Simulation summary

formula	symmetry	case	method	remark	result	expt.
orthorhombic GaAlPSb	Pmm2, orthorhombic	-	PBE	-	cell volume per atom 25 Å3/atom	-
monoclinic SnSiO4	P2, monoclinic	-	rigid-ion Morse (force field)	without LO-TO splitting	maximum zone-center phonon frequency (no LO-TO splitting) 1005 cm-1	-
monoclinic Y3AlSi6N8O6	Cm, monoclinic	-	PBEsol	-	average Al-site bond length (9 nearest neighbors) 2.433 Å	-
diamond (carbon)	-	-1% biaxial strain in the (111) plane	AIREBO (force field)	-	E(ε) − E(0) 5.118 meV/atom; ⟨σ_∥⟩ (tension positive) -14.98 GPa	-
Sr2HfTiO6	I4/m	-	PBE	-	unit cell dimension a 5.670 Å; unit cell dimension c 8.121 Å; density 6.329 g/cm^3; average distance from each atom to its closest neighbor 2.123 Å; shortest Hf–X distance (X in the first shell) 2.077 Å; distance from Hf to its farthest first-shell neighbor 2.078 Å	-
cubic Cu4ICl3	P-43m, cubic	-1% biaxial strain in the (111) plane	optB88-vdW	-	m_h* (harmonic average over directions) 0.677 m_0; E(ε) − E(0) 1.062 meV/atom; ⟨σ_∥⟩ (tension positive) -0.638 GPa	-
VS2	-	sheet, -1.5% uniaxial strain in its plane, at right angles to a shortest lattice vector	RPBE	-	WF 5.8 eV	-
delafossite CuAlO2	R-3m	-	r2SCAN	-	calculated band gap E_g 2.1 eV	-
Li2NbAsO6	R3	-	LDA	-	calculated minimum direct band gap 2.767 eV	-
trigonal Ga5AlP4As2	P3m1, trigonal	-0.8% uniaxial strain along [11-20]	PBEsol	-	m_h* (harmonic average over directions) 0.188 m_0; E(ε) − E(0) 0.507 meV/atom; uniaxial stress (tension positive) -0.929 GPa	-
orthorhombic FeCoNi	Imm2, orthorhombic	-0.5% uniaxial strain along [010]	PBEsol	-	electronic density of states near the Fermi level (within about 0.2 eV) 1.129 states/eV per atom; mean magnitude of the group velocity on the Fermi surface 2.459 10⁵ m/s; spin polarisation of the electronic states near the Fermi level -67.32 %; largest atomic spin magnetic moment 2.514 μ_B; E(ε) − E(0) 0.126 meV/atom; uniaxial stress (tension positive) -0.781 GPa	-
cubic GdPtBi	F-43m, cubic	-	HSE06	-	net magnetic moment μ 2.3 μ_B/atom	saturation moment per atom 2.167 μB (single crystal, in a saturating field, 1.4 K, high-field magnetisation)